Task: estimate the PBEsol result for tin dioxide (space group Fd3̄m, #227).
Answer: V/N 28.8 Å³ per atom
In the lab, SnO2 (P42/mnm) shows a volume of 11.91 Å³/atom (diffraction).

Task: estimate the r2SCAN+D3(BJ)-ATM result for 1T-tin disulfide.
Answer: V/N 23.2 Å³ per atom